compound & symmetry & experimental value & functional & result \\
\hline
CrIrSe & Cmcm & - & HSE06+D3(BJ) & lowest zone-center optical phonon frequency (negative if imaginary) 96.09 1/cm \\
MgBe2N2 & P-3m1 & volume 7.70 Å³/atom (diffraction) & DFT-PBEsol & average volume per atom 7.6 Å³/atom \\